Calculated properties

Cr3Te2S2 [C2/m] by r2SCAN (remark: metallic, and in good metals electrons carry most of the heat) -> Pugh ratio (K/G) 2.05, v$_{l}$ 4.44 km/s, transverse sound velocity 2.42 km/s, Debye sound velocity v$_{D}$ 2.70 km/s, Debye temperature θ$_{D}$ 289 K, minimum lattice thermal conductivity κ$_{min}$ 0.67 W/(m·K)
MnNi$_{3}$ScZr [#160] by r2SCAN (remark: metallic, and in good metals electrons carry most of the heat) -> Pugh ratio (K/G) 1.84, v$_{l}$ 5.85 km/s, transverse sound velocity 3.28 km/s, Debye sound velocity v$_{D}$ 3.65 km/s, Debye temperature θ$_{D}$ 449 K, minimum lattice thermal conductivity κ$_{min}$ 1.2 W/(m·K)
N$_{3}$ScW [#11] by r2SCAN -> Pugh ratio (K/G) 1.80, v$_{l}$ 5.13 km/s, transverse sound velocity 2.90 km/s, Debye sound velocity v$_{D}$ 3.22 km/s, Debye temperature θ$_{D}$ 403 K, minimum lattice thermal conductivity κ$_{min}$ 1.1 W/(m·K)
Fe$_{4}$PdRh [#216] by r2SCAN (remark: metallic, and in good metals electrons carry most of the heat) -> Pugh ratio (K/G) 2.34, v$_{l}$ 5.62 km/s, transverse sound velocity 2.93 km/s, Debye sound velocity v$_{D}$ 3.28 km/s, Debye temperature θ$_{D}$ 417 K, minimum lattice thermal conductivity κ$_{min}$ 1.2 W/(m·K)
Mg$_{3}$Y$_{3}$Zn$_{8}$ [#71] by r2SCAN (remark: metallic, and in good metals electrons carry most of the heat) -> Pugh ratio (K/G) 1.95, v$_{l}$ 4.65 km/s, transverse sound velocity 2.57 km/s, Debye sound velocity v$_{D}$ 2.86 km/s, Debye temperature θ$_{D}$ 319 K, minimum lattice thermal conductivity κ$_{min}$ 0.76 W/(m·K)
Cr4SnTe8 [R-3m] by r2SCAN+rVV10 (remark: metallic, and in good metals electrons carry most of the heat) -> Pugh ratio (K/G) 1.86, v$_{l}$ 3.09 km/s, transverse sound velocity 1.73 km/s, Debye sound velocity v$_{D}$ 1.93 km/s, Debye temperature θ$_{D}$ 187 K, minimum lattice thermal conductivity κ$_{min}$ 0.39 W/(m·K)
BaFeNi$_{3}$O$_{8}$ [#12] by r2SCAN+U -> Pugh ratio (K/G) 2.21, v$_{l}$ 5.80 km/s, transverse sound velocity 3.08 km/s, Debye sound velocity v$_{D}$ 3.44 km/s, Debye temperature θ$_{D}$ 427 K, minimum lattice thermal conductivity κ$_{min}$ 1.2 W/(m·K)
Cu$_{4}$HfTe$_{4}$ [#121] by r2SCAN+rVV10 -> Pugh ratio (K/G) 2.03, v$_{l}$ 3.71 km/s, transverse sound velocity 2.02 km/s, Debye sound velocity v$_{D}$ 2.26 km/s, Debye temperature θ$_{D}$ 232 K, minimum lattice thermal conductivity κ$_{min}$ 0.52 W/(m·K)
Al$_{2}$InSr$_{5}$ [#140] by r2SCAN (remark: metallic, and in good metals electrons carry most of the heat) -> Pugh ratio (K/G) 1.85, v$_{l}$ 3.56 km/s, transverse sound velocity 2.00 km/s, Debye sound velocity v$_{D}$ 2.22 km/s, Debye temperature θ$_{D}$ 196 K, minimum lattice thermal conductivity κ$_{min}$ 0.37 W/(m·K)
Cu$_{6}$F$_{11}$O [#1] by r2SCAN -> Pugh ratio (K/G) 2.66, v$_{l}$ 5.29 km/s, transverse sound velocity 2.65 km/s, Debye sound velocity v$_{D}$ 2.97 km/s, Debye temperature θ$_{D}$ 396 K, minimum lattice thermal conductivity κ$_{min}$ 1.2 W/(m·K)
AsF$_{3}$GaH$_{2}$O$_{4}$Rb [#15] by r2SCAN -> Pugh ratio (K/G) 1.79, v$_{l}$ 3.78 km/s, transverse sound velocity 2.14 km/s, Debye sound velocity v$_{D}$ 2.38 km/s, Debye temperature θ$_{D}$ 298 K, minimum lattice thermal conductivity κ$_{min}$ 0.80 W/(m·K)
Zr2Rh [I4/mcm] by r2SCAN (remark: metallic, and in good metals electrons carry most of the heat) -> Pugh ratio (K/G) 14.0, v$_{l}$ 4.09 km/s, transverse sound velocity 1.04 km/s, Debye sound velocity v$_{D}$ 1.19 km/s, Debye temperature θ$_{D}$ 131 K, minimum lattice thermal conductivity κ$_{min}$ 0.47 W/(m·K); vs experiment: Debye temperature 188 K (calorimetric)
NbSnZr$_{2}$ [#123] by r2SCAN (remark: metallic, and in good metals electrons carry most of the heat) -> Pugh ratio (K/G) 2.49, v$_{l}$ 4.87 km/s, transverse sound velocity 2.49 km/s, Debye sound velocity v$_{D}$ 2.79 km/s, Debye temperature θ$_{D}$ 300 K, minimum lattice thermal conductivity κ$_{min}$ 0.72 W/(m·K)
AlAu$_{3}$La$_{3}$Mg$_{2}$ [#38] by r2SCAN (remark: metallic, and in good metals electrons carry most of the heat) -> Pugh ratio (K/G) 2.83, v$_{l}$ 3.49 km/s, transverse sound velocity 1.71 km/s, Debye sound velocity v$_{D}$ 1.92 km/s, Debye temperature θ$_{D}$ 196 K, minimum lattice thermal conductivity κ$_{min}$ 0.45 W/(m·K)
K2Al2Sb2O7 [P-3m1] by r2SCAN -> Pugh ratio (K/G) 1.95, v$_{l}$ 4.91 km/s, transverse sound velocity 2.71 km/s, Debye sound velocity v$_{D}$ 3.02 km/s, Debye temperature θ$_{D}$ 349 K, minimum lattice thermal conductivity κ$_{min}$ 0.87 W/(m·K)
PtS$_{4}$Sn [#10] by r2SCAN+rVV10 -> Pugh ratio (K/G) 1.55, v$_{l}$ 3.69 km/s, transverse sound velocity 2.17 km/s, Debye sound velocity v$_{D}$ 2.41 km/s, Debye temperature θ$_{D}$ 260 K, minimum lattice thermal conductivity κ$_{min}$ 0.59 W/(m·K)
Ba6TeSe5 [C2/m] by r2SCAN+rVV10 -> Pugh ratio (K/G) 1.73, v$_{l}$ 3.71 km/s, transverse sound velocity 2.12 km/s, Debye sound velocity v$_{D}$ 2.36 km/s, Debye temperature θ$_{D}$ 210 K, minimum lattice thermal conductivity κ$_{min}$ 0.40 W/(m·K)
Ta2MnCoIr2Zn2 [P-4m2] by r2SCAN (remark: metallic, and in good metals electrons carry most of the heat) -> Pugh ratio (K/G) 2.88, v$_{l}$ 4.59 km/s, transverse sound velocity 2.23 km/s, Debye sound velocity v$_{D}$ 2.51 km/s, Debye temperature θ$_{D}$ 307 K, minimum lattice thermal conductivity κ$_{min}$ 0.85 W/(m·K)
SrWO2N [P1] by r2SCAN (remark: metallic, and in good metals electrons carry most of the heat) -> Pugh ratio (K/G) 1.78, v$_{l}$ 6.53 km/s, transverse sound velocity 3.70 km/s, Debye sound velocity v$_{D}$ 4.12 km/s, Debye temperature θ$_{D}$ 527 K, minimum lattice thermal conductivity κ$_{min}$ 1.4 W/(m·K)
Ba2LaTi3O9 [Cmmm] by r2SCAN+U (remark: metallic, and in good metals electrons carry most of the heat) -> Pugh ratio (K/G) 1.77, v$_{l}$ 7.26 km/s, transverse sound velocity 4.12 km/s, Debye sound velocity v$_{D}$ 4.58 km/s, Debye temperature θ$_{D}$ 586 K, minimum lattice thermal conductivity κ$_{min}$ 1.6 W/(m·K)
CaAl2SiO6 [C2] by r2SCAN -> Pugh ratio (K/G) 1.70, v$_{l}$ 8.83 km/s, transverse sound velocity 5.07 km/s, Debye sound velocity v$_{D}$ 5.63 km/s, Debye temperature θ$_{D}$ 765 K, minimum lattice thermal conductivity κ$_{min}$ 2.2 W/(m·K); vs experiment: CaAl2SiO6 (alloy, C2/c): Debye temperature 820 K (calorimetric, T^3 law applied to the lowest-temperature adiabatic heat capacities)
Al$_{5}$Ga$_{4}$ [#65] by r2SCAN (remark: metallic, and in good metals electrons carry most of the heat) -> Pugh ratio (K/G) 3.48, v$_{l}$ 4.75 km/s, transverse sound velocity 2.17 km/s, Debye sound velocity v$_{D}$ 2.44 km/s, Debye temperature θ$_{D}$ 283 K, minimum lattice thermal conductivity κ$_{min}$ 0.77 W/(m·K)
Cr$_{2}$O$_{8}$Sr$_{3}$Y [#1] by r2SCAN+U -> Pugh ratio (K/G) 1.69, v$_{l}$ 6.81 km/s, transverse sound velocity 3.92 km/s, Debye sound velocity v$_{D}$ 4.35 km/s, Debye temperature θ$_{D}$ 553 K, minimum lattice thermal conductivity κ$_{min}$ 1.5 W/(m·K)
B2 barium telluride by r2SCAN+rVV10 -> Pugh ratio (K/G) 1.95, v$_{l}$ 3.23 km/s, transverse sound velocity 1.78 km/s, Debye sound velocity v$_{D}$ 1.99 km/s, Debye temperature θ$_{D}$ 177 K, minimum lattice thermal conductivity κ$_{min}$ 0.34 W/(m·K)